DFT results

At the DFT (r2SCAN) level, ω-tantalum shows a computed energy band gap of 0.0 eV. Measurements on Ta (Im-3m) find a band gap of 0 eV (a metal, no gap).

According to PBEsol+DMFT, Ni<sub>3</sub>InSnSe<sub>2</sub> [R-3m] has a computed energy band gap of 0.0 eV.